DFT results

Compound & Space group & Case & Method & Average volume per atom [Å³ per atom] & experiment \\
\hline
LaSc3 & Cmmm & - & MACE-MPA-0 (machine-learned potential) & 27.5 & - \\
Cs2PdH6 & Fm-3m & - & PBEsol & 19.4 & - \\
wurtzite boron nitride & - & [11$\bar{2}$0] axis strained uniaxially by +2.4% & r2SCAN & 6.0 & unstrained BN (F-43m): volume 5.91 Å³/atom (diffraction) \\
GaN (gallium(III) nitride) & - & (10$\bar{1}$0) plane strained biaxially by -2% & GFN1-xTB (tight binding) & 12.6 & unstrained GaN (P63mc): volume 11.52 Å³/atom (diffraction) \\